DFT results

When tetragonal KLaMn<sub>4</sub>P<sub>4</sub> (space group P4/mmm, #123) is calculated with r²SCAN, the volume is 20.0 Å³ per atom.
We ran r2SCAN+U on AlMoO4 (space group Cmmm) and found that its volume is 10.0 Å³ per atom.
We ran r²SCAN on hexagonal BaCaAl (space group P6<sub>3</sub>/mmc, #194) and found that its volume is 35.7 Å³ per atom.
We ran r²SCAN on Tl5Te2Cl (space group I4/mcm) and found that its volume is 33.4 Å³ per atom.
We ran GGA-PBE on orthorhombic TmPtAl (space group Pnma, #62) and found that its volume is 19.3 Å³ per atom.
When cubic CeNH (space group F-43m, #216) is calculated with GGA-PBEsol, the volume is 13.0 Å³ per atom.
In the lab, NaTiF4 (Pbcn) shows a volume of 13.21 Å³/atom (diffraction). When orthorhombic NaTiF<sub>4</sub> (space group Pbcn, #60) is calculated with r2SCAN+U, the volume is 13.2 Å³ per atom.
When rhombohedral Al<sub>3</sub>RhO<sub>6</sub> (space group R-3, #148) is calculated with r2SCAN+rVV10, the volume is 9.0 Å³ per atom.